Computed values

Task: estimate the LDA result for rhombohedral ScAsO3 [R3m].
Answer: calculated band gap 4.0 eV

Task: estimate the r2SCAN+D3(BJ) result for trigonal MoTiS2Te2 [P3m1].
Answer: formation energy from the elements -0.8 eV per atom

Task: estimate the PBEsol result for LiTiPtGa [P42/mmc].
Answer: reflectivity R(λ = 589 nm) 60.47 %, real refractive index (589 nm) 3.051, imaginary refractive index (589 nm) 3.803, real refractive index (193 nm) 1.105 and imaginary refractive index (193 nm) 2.077

In the lab, AsSe (P21/c) at ambient pressure shows a volume of 26.65 Å³/atom (diffraction).
Q: What does rev-vdW-DF2 give for cubic AsSe [F-43m] (at 4.5 GPa)?
A: The mean atomic volume is 27 Å3/atom.